Calculated properties

GGA-PBE run on Ni5Te8 (space group P-3m1, #164), ε_biax = +0.8% in the (11-20) plane finished: atomic volume = 22.1 A^3/atom
PET-MAD-S 1.6 (machine-learned potential) run on In4GaSb3As2 (space group Imm2, #44) finished: atomic volume = 30.9 A^3/atom
SevenNet-0 (machine-learned potential) run on Sc2InAlGaN5 (space group Cm, #8), ε_biax = -1.5% in the (001) plane finished: atomic volume = 10.9 A^3/atom
GGA-PBEsol run on B3 aluminium antimonide, uniaxial strain ε = -2.4% along [110] finished: atomic volume = 28.8 A^3/atom [measured: unstrained AlSb (F-43m): volume = 28.86 Å³/atom (diffraction)]